Calculated properties

HfMoC2 (space group P63/mmc) by WC -> electronic density of states near the Fermi level (within about 0.2 eV) 0.032 states/eV per atom
Co3Hf2Ir (space group R-3m) by LDA (remark: doubtful: it includes the strain energy of another functional's geometry) -> formation energy from the elements -0.50 eV/atom
zirconium triselenide (space group P21/m), under biaxial strain of -3% in the (001) plane by HSE06+D3(BJ) -> calculated band gap Eg 0.00 eV; vs lab value: unstrained ZrSe3 (ZrSe3 type, P21/m): optical gap 1.25 eV
Sr3Ti2ZrO9 (space group P-3m1) by CAM-B3LYP (remark: without LO-TO splitting) -> highest phonon wavenumber at q = 0 (without LO–TO splitting) 873 cm-1
Cl2LiO4Sb3 (space group Amm2), under biaxial strain of +3% in the (100) plane by GGA-PBEsol -> lowest optical-branch frequency at the BZ center (negative for an imaginary mode) 66.16 cm-1
VNi5 (space group P-1) by MS2 -> electronic density of states near the Fermi level (within about 0.4 eV) 1.086 states/eV per atom
AgAl7 (space group Fm-3m) by PET-OMat-S (machine-learned potential) -> bulk modulus B 74 GPa
zinc metavanadate (space group Amm2), under biaxial strain of +1% in the (001) plane by MACE-MPA-0 (machine-learned potential) -> cell volume per atom 16.1 Å3/atom; vs lab value: unstrained ZnV2O6 (C2): volume 11.07 Å³/atom (diffraction)
AuO2Y (space group R-3m) by r2SCAN+D3(BJ)-ATM -> low-frequency dielectric constant 11.0
GaRhZn2 (space group P4/mmm) by PET-MAD-S 1.6 (machine-learned potential) -> formation energy from the elements -0.37 eV/atom
tetrataenite (FeNi) by PBEsol+DMFT -> largest persistent d-electron local moment in the paramagnet 2.243 μ_B, maximum short-time (τ = 0) d-shell moment 2.589 μ_B
Si2Ti2V (space group P4/mbm) by MS-PBEl -> formation energy from the elements -0.68 eV/atom
LaPd2Sb (space group R-3m) by BEEF-vdW -> formation energy from the elements -0.86 eV/atom
GaHfPt2 (space group P63/mmc), under biaxial strain of -0.75% in the (11-20) plane by HISS -> cell volume per atom 16.7 Å3/atom
Cd2Mg2SSeTe2 (space group Amm2) by r²SCAN -> ρ 4.448 g/cm³, nearest-neighbor distance averaged over all atoms 2.613 Å, lattice parameter a 4.398 Å, unit cell dimension b 8.830 Å, c 12.30 Å, average distance between Se and its 4 nearest neighbours 2.635 Å
GaSBr (space group Pmn21) by rVV10 (remark: doubtful) -> hole effective mass (harmonic mean over directions) 1.177 m_e
Ba2C (space group P4/nmm) by vdW-DF2 -> electronic density of states near the Fermi level (within about 0.2 eV) 1.544 states/eV per atom
Al2InN7Sc4 (space group R3m) by HSE -> calculated min. direct gap 2.860 eV
O2SrV (space group C2/m) by PBEsol+U -> largest atomic spin magnetic moment 2.538 μ_B
AgCaH6Rh (space group F-43m), -1.5% uniaxial strain parallel to [001] by r²SCAN -> low-frequency dielectric constant 10.5
CuIn3Mg3Ni2 (space group P-62m) by GGA-PBEsol -> lowest optical-branch frequency at the BZ center (negative for an imaginary mode) 81.75 cm-1
Cd4SbAsI2 (space group I-4) by HSE -> formation energy from the elements -0.41 eV/atom
AgCs5O2Te (space group P4/mmm) by PET-OMat-S (machine-learned potential) -> lowest optical-branch frequency at the BZ center (negative for an imaginary mode) 29.71 cm-1
Ag2NiO4Pd (space group P2/m) by PET-OMAD-S (machine-learned potential) -> Hill-averaged shear modulus GH 36.43 GPa, VRH Young's modulus 99.96 GPa, max. Γ phonon freq. (computed cell) 623.0 cm-1, Poisson's ratio νH in the Hill approximation 0.372, vL (polycrystal) 4.887 km/s, transverse elastic wave velocity in the polycrystal 2.208 km/s